| Formula | Symmetry | System | Functional | Remark | Result | experiment |
|---|---|---|---|---|---|---|
| Cs2SnCd2Te4 | C2/m | on the lattice of Rb2SnCd2Te4 | r2SCAN | - | calculated lowest direct bandgap 1.370 eV | - |
| Cs4Ca2Te3S | Cm | +1.5% shear strain between [001] and [010] | PBEsol | - | min. optical phonon freq. at Γ (imag. as negative) 19.31 1/cm; direction-averaged optical dielectric constant 3.992; zero-frequency electronic refractive index (directional average) 1.998 | - |
| L12 VRh3 | - | - | PBEsol | - | c44 219.8 GPa; Poisson's ratio (Hill) 0.243; longitudinal sound speed in the polycrystalline material 6.827 km s⁻¹; shear sound speed (polycrystalline) 3.978 km s⁻¹; Debye characteristic temperature from elastic data 555.4 K | - |
| B2PSb | R3m | +1.5% biaxial strain in the (0001) plane | PET-OMat-S (machine-learned potential) | - | atomic volume 15.4 Å³/atom | - |
| Y2Ga2AlN5 | R3m | - | r2SCAN | - | hole effective mass (harmonic mean over directions) 1.962 m₀ | - |
| BiGaSO6 | P312 | - | PBEsol | - | E_f -1.30 eV atom⁻¹ | - |
| A15 Mo3Sn | - | - | HISS | without LO-TO splitting | highest phonon wavenumber at q = 0 (without LO–TO splitting) 258 1/cm | - |
| Bi3AsSe6 | R3m | +1% biaxial strain in the (0001) plane | r2SCAN+D3(BJ) | - | E_strained − E_unstrained 1.580 meV per atom; average in-plane stress (tensile positive) 0.915 GPa | - |
| Ti6PtAl | Pm-3 | - | PBEsol | - | density of states N(E) averaged over approximately EF ± 0.2 eV 1.433 states/eV per atom; polycrystalline shear modulus in the Voigt-Reuss-Hill approximation 48.56 GPa; Young's modulus (Voigt–Reuss–Hill average) 130.7 GPa; c11 224.4 GPa; c12 99.07 GPa; c44 40.92 GPa | - |
| rhombohedral KNbO3 | R3m | +1% biaxial strain in the (11-20) plane | r2SCAN | - | min. optical phonon freq. at Γ (imag. as negative) 174.9 1/cm; direction-averaged optical dielectric constant 4.766; zero-frequency electronic refractive index (directional average) 2.183 | unstrained KNbO3 (Amm2): electronic permittivity = 4.69, refractive index = 2.23 |
| Ruddlesden-Popper Sr2TiO4 | - | +1.2% shear strain between [110] and [001] | HSE06 | - | calculated energy gap 3.50 eV | unstrained Sr2TiO4 (I4/mmm): band gap = 3.52 eV (powder, 295 K, diffuse reflectance) |
| WS3 | Pmma | - | r2SCAN | doubtful | density of states N(E) averaged over approximately EF ± 0.4 eV 0.231 states/eV per atom | - |
| BaSrCdF6 | Imm2 | - | r2SCAN | - | conduction-band effective mass 0.59 m₀ | - |
| In5Al2P4As3 | R3m | +1.6% biaxial strain in the (0001) plane | PET-OMAD-S+D3(BJ) (machine-learned potential) | - | min. optical phonon freq. at Γ (imag. as negative) 28.17 1/cm | - |
| GaTe | R3m | - | r2SCAN+D3(BJ) | - | atomic volume 30.3 Å³/atom | GaTe (C2/m): volume = 29.94 Å³/atom (diffraction) |
| CdSnSeTe | R3m | on the lattice of CdZnSeTe | PBEsol | doubtful: a control may not isolate what it is meant to, or may not be quite as described | density of states N(E) averaged over approximately EF ± 0.2 eV 0.564 states/eV per atom; mean carrier speed at the Fermi energy 5.083 10⁵ m/s | - |
| Sr2SeTe | R3m | - | LDA | doubtful: it includes the strain energy of another functional's geometry | E − E(R-3m) 70.16 meV per atom | - |
| CaAl2Te4 | P4/nbm | +1% biaxial strain in the (001) plane, other dimensions held | ωB97X | - | calculated lowest direct bandgap 6.194 eV | - |
| InB3P2Sb2 | P3m1 | - | PET-OMat-S (machine-learned potential) | - | polycrystalline shear modulus in the Voigt-Reuss-Hill approximation 59.83 GPa; Young's modulus (Voigt–Reuss–Hill average) 146.6 GPa; c11 159.1 GPa; c12 45.85 GPa; c13 42.85 GPa; c33 228.6 GPa | - |
| LiMgZn3Al | R3m | - | vdW-DF2 | - | ΔH_mix relative to Mg2Zn3Al (R-3m) and Li2Zn3Al (R-3m) -11.17 meV per atom | - |
| Pb2Cd2SSe3 | Pm | +2.4% shear strain between [001] and [010] | GLLB-SC | - | calculated lowest direct bandgap 1.122 eV | - |
| In4SeS3 | Cm | - | rVV10 | - | incompressibility 30 GPa | - |
| Y2AlInO6 | P2_1/c | - | PBEsol | - | conduction-band effective mass 0.44 m₀ | - |
| Ge3Si3C2 | Pmm2 | at 4.5 GPa | SevenNet-0 (machine-learned potential) | doubtful: it relaxed to a cell whose proportions differ from the given one's by over 8% | min. optical phonon freq. at Γ (imag. as negative) 82.79 1/cm | - |
| CaZnAsCl | R-3m | - | r2SCAN+D3(BJ) | - | hole effective mass (harmonic mean over directions) 0.335 m₀ | - |
| MoNb4CN4 | P3m1 | - | r2SCAN | - | ρab (phonon-limited, 300 K) 34.22 uOhm cm; c-axis resistivity due to electron-phonon scattering at 300 K 851.6 uOhm cm; electron-phonon coupling strength λ 0.322; conduction-electron mean free path at 300 K 5.329 nm | - |
| chalcopyrite CuGaS2 | - | +1.5% biaxial strain in the (001) plane | PBEsol | - | atomic volume 18.5 Å³/atom | unstrained CuGaS2 (I-42d): volume = 18.72 Å³/atom (diffraction) |
| MgZnO2 | P4/nmm | +3% uniaxial strain along [100] | PET-OMAD-S (machine-learned potential) | - | lattice thermal conductivity (κxx + κyy + κzz)/3 at 300 K 7.665 W m⁻¹ K⁻¹; lattice thermal conductivity perpendicular to the c axis at 300 K 7.754 W m⁻¹ K⁻¹; c-axis lattice thermal conductivity at 300 K 7.487 W m⁻¹ K⁻¹; average lattice thermal conductivity of the isotopically pure crystal at 300 K 7.757 W m⁻¹ K⁻¹ | - |
| LuPt3B | P4mm | - | r2SCAN | - | E_f -0.98 eV atom⁻¹ | - |
| CoPS | P2_13 | - | PBEsol | - | maximum zone-centre vibrational frequency of the computational cell 470.9 1/cm | - |
| CaAlIn | I4/mmm | - | r2SCAN | - | E_f -0.34 eV atom⁻¹ | - |
| SrCa2Cd3O6 | C2/m | - | r2SCAN+rVV10 | - | atomic volume 13.7 Å³/atom | - |